r²SCAN predicts that BaYAuTe3 in P21/m has a volume of 33.5 Å³ per atom.
LDA gives GaAl2N3 in Immm (at 4 GPa) a volume of 8.4 Å³ per atom.
r²SCAN+rVV10 gives ScZrTaO6 in P42nm (+1.2% biaxial strain in the (001) plane) a volume of 12.3 Å³ per atom.
PET-MAD-S 1.6 (machine-learned potential) gives YAgS2 in P-421m a volume of 21.9 Å³ per atom.
r²SCAN gives TiAuIn in F-43m a volume of 20.8 Å³ per atom.
r²SCAN predicts that cubic perovskite AgZnF3 has a volume of 12.7 Å³ per atom. Experiment gives it a volume of 11.77 Å³/atom (diffraction).
r²SCAN+D3(BJ)-ATM gives Cu5Si in Cmmm a volume of 11.4 Å³ per atom.
TM predicts that CuIn3As2S2 in P-4m2 has a volume of 24.4 Å³ per atom.
HSE06 gives LiZnPO4 in I-4 a volume of 12.0 Å³ per atom. In the lab, LiZnPO4 (Cc) shows a volume of 11.97 Å³/atom (diffraction).
r²SCAN-L gives Cr3Si in Fm-3m (+1.6% uniaxial strain along [001]) (remark: doubtful) a volume of 11.8 Å³ per atom. In the lab, unstrained Cr3Si (Pm-3n) shows a volume of 11.81 Å³/atom (diffraction).
PET-OMAD-S (machine-learned potential) predicts that HfWC in P31m has a volume of 13.8 Å³ per atom.
PET-OMAD-S (machine-learned potential) gives Mg2CdZnO4 in R3m a volume of 10.3 Å³ per atom.